## Nb3WRh4Ni8 (I4/mmm)
PBEsol results
longitudinal acoustic velocity (polycrystalline average): 6.084 km s⁻¹
shear sound speed (polycrystalline): 3.222 km s⁻¹
elastic Debye temperature θD: 459.9 K

## Cr2CoGe (F-43m)
MACE-MPA-0 (machine-learned potential) results
longitudinal acoustic velocity (polycrystalline average): 5.765 km s⁻¹
shear sound speed (polycrystalline): 2.815 km s⁻¹
elastic Debye temperature θD: 413.2 K

## CsK2Cr3Te6 (C2/m)
r2SCAN results
longitudinal acoustic velocity (polycrystalline average): 3.540 km s⁻¹
shear sound speed (polycrystalline): 2.056 km s⁻¹
elastic Debye temperature θD: 216.3 K

## NaCuTiF6 (P312)
PBEsol results
longitudinal acoustic velocity (polycrystalline average): 5.088 km s⁻¹
shear sound speed (polycrystalline): 2.422 km s⁻¹
elastic Debye temperature θD: 353.2 K

## K4ICl3 (Pm-3m)
PBEsol results
longitudinal acoustic velocity (polycrystalline average): 3.393 km s⁻¹
shear sound speed (polycrystalline): 1.892 km s⁻¹
elastic Debye temperature θD: 193.0 K

## NaAgZnCdIn2S6 (Pm)
PBEsol results
longitudinal acoustic velocity (polycrystalline average): 4.185 km s⁻¹
shear sound speed (polycrystalline): 1.882 km s⁻¹
elastic Debye temperature θD: 219.2 K

## BaSr2Cu3As3 (R32)
PBEsol results
longitudinal acoustic velocity (polycrystalline average): 4.419 km s⁻¹
shear sound speed (polycrystalline): 2.582 km s⁻¹
elastic Debye temperature θD: 301.5 K

## CoAl (P213)
PET-OMat-S (machine-learned potential) results
longitudinal acoustic velocity (polycrystalline average): 6.541 km s⁻¹
shear sound speed (polycrystalline): 3.452 km s⁻¹
elastic Debye temperature θD: 500.1 K
expt.: CoAl (Pm-3m): Debye temperature = 630 K (calorimetric, adiabatic low-temperature calorimetry)

## BaS (F-43m)
BEEF-vdW results
longitudinal acoustic velocity (polycrystalline average): 3.183 km s⁻¹
shear sound speed (polycrystalline): 1.129 km s⁻¹
elastic Debye temperature θD: 107.9 K

## SnGe2C3Si2 (P1)
SevenNet-0 (machine-learned potential) results
longitudinal acoustic velocity (polycrystalline average): 6.495 km s⁻¹
shear sound speed (polycrystalline): 3.346 km s⁻¹
elastic Debye temperature θD: 459.9 K

## Sc4CSeS2 (Cmmm)
PBEsol results
longitudinal acoustic velocity (polycrystalline average): 7.217 km s⁻¹
shear sound speed (polycrystalline): 4.336 km s⁻¹
elastic Debye temperature θD: 561.0 K

## NbCoCuIn (F-43m)
PBEsol results
longitudinal acoustic velocity (polycrystalline average): 5.059 km s⁻¹
shear sound speed (polycrystalline): 2.226 km s⁻¹
elastic Debye temperature θD: 307.4 K